First-principles data

| crystal | space group | system | functional | result | lab value |
|---|---|---|---|---|---|
| Ca3NbN3 | Cmcm | - | rVV10 | calculated smallest direct gap 0.773 eV | - |
| As4CdHgSr4 | Cm | under biaxial strain of +0.5% in the (001) plane | HSE06 | calculated smallest direct gap 0.856 eV; energy relative to the unstrained cell 0.393 meV/atom; mean in-plane stress, positive in tension 0.430 GPa | - |
| beta-N4Si3 | - | +2% uniaxial deformation along [0001] | LDA | calculated smallest direct gap 4.054 eV | unstrained N4Si3 (cubic spinel, Fd-3m): band gap 4.8 eV (powder, soft X-ray absorption and emission spectroscopy) |
| cinnabar (HgS) | P3221 | +0.8% biaxial strain in the (11-20) plane | LDA | calculated smallest direct gap 1.107 eV | unstrained HgS (α (cinnabar, hexagonal), P3121): band gap 2.0 eV |
| zinc-blende GeSi | - | under biaxial strain of +0.5% in the (111) plane | GFN1-xTB (tight binding) | calculated smallest direct gap 1.839 eV | - |
| CsN2Ta | Fd-3m | in the unit cell of CsVN2 | TASK | calculated smallest direct gap 3.571 eV | - |
| MgAgAs-type GePtTi | - | under biaxial strain of -1.5% in the (110) plane | DSH+SOC | calculated smallest direct gap 2.296 eV | - |
| Cs2Na2TiTe4 | C222 | - | PBEsol | calculated smallest direct gap 1.242 eV | - |